Simulation summary

Q: What does WC give for Ca6N2SbAs in Fm-3m, cubic?
A: The bulk modulus B is 65 GPa.

Q: What does DFT (PBEsol) give for InCuSeS (010) in Cc, monoclinic (8.0 Å thick)?
A: The calculated smallest valence-to-conduction band gap at the same k-point is 0.719 eV.
Measurements on bulk InCuSeS (alloy, I-42d) find a band gap of 1.2 eV.

Task: estimate the HSE06@PBE result for zinc-blende GaN (110) in F-43m, cubic (6.4 Å thick).
Answer: calculated smallest valence-to-conduction band gap at the same k-point 2.909 eV
Measurements on bulk GaN (cubic, F-43m) find a band gap of 3.23 eV (300 K).

Task: estimate the PBE+D3(BJ) result for a two-dimensional crystal of Tl2PbGeTe2 in R3m, rhombohedral (2L).
Answer: DOS within ~0.2 eV of E_F 0.129 states/eV per atom

Task: estimate the DFT (PBE) result for ferroelectric NbLiO3.
Answer: Hill-averaged shear modulus G_H 56.45 GPa, Young's modulus (Voigt–Reuss–Hill average) 143.5 GPa, elastic modulus C11 185.0 GPa, elastic modulus C12 58.49 GPa, elastic modulus C13 60.19 GPa and elastic modulus C33 216.0 GPa
Experiment gives it a shear modulus of 68 GPa, a Young's modulus of 170 GPa, a C11 of 192 GPa (trigonal ferroelectric, point group 3m, single crystal, 298 K, impedance spectroscopy resonance), a C12 of 53 GPa (trigonal, single crystal, 298 K), a C13 of 72 GPa and a C33 of 245 GPa (trigonal, single crystal, 298 K).

Task: estimate the DFT (PBE) result for a (001) surface slab of CaBr2 (about 11 Å thick, with lead in place of the outermost calcium).
Answer: E_vac − E_CBM 3.07 eV

Q: What does DFT-LDA give for In-site Zn (ZnIn) (site 1 of 3) in In7PAs6 in R3, rhombohedral (1/14 substitution)?
A: The calculated gap between the highest occupied and lowest unoccupied levels is 0.000 eV.

Task: estimate the RPBE result for Cd5SSe4 in R3m.
Answer: average electron effective mass 0.08 m₀

Task: estimate the DFT (PBEsol) result for Rh3Te4 (110) in C2/m, monoclinic (7.6 Å thick).
Answer: surface formation energy 0.71 J/m^2

Q: What does r2SCAN+rVV10 give for a two-dimensional crystal of HfSSe in C2/m, monoclinic (2L)?
A: The valence band maximum below the vacuum level is 6.17 eV.

Q: What does LDA (VWN) give for a (111) surface slab of RuGe2 (about 14 Å thick, with silicon in place of the outermost germanium)?
A: The DOS within ~0.2 eV of E_F is 0.680 states/eV per atom.

Task: estimate the PET-OMat-S (machine-learned potential) result for the (100) surface of BaZn2P2 in I4/mmm (5.9 Å film).
Answer: surface formation energy 0.75 J/m^2